Simulation summary

formula & symmetry & system & theory & cell volume per atom [Å^3/atom] & expt. \\
\hline
trigonal BaSi2 & P-3m1 & +1.6% uniaxial strain along [11-20] & DFT (PBEsol) & 24.8 & unstrained BaSi2 (P-3m1): volume 25.20 Å³/atom (diffraction) \\
CsCl-type CuZr & - & - & DFT (PBEsol) & 16.8 & - \\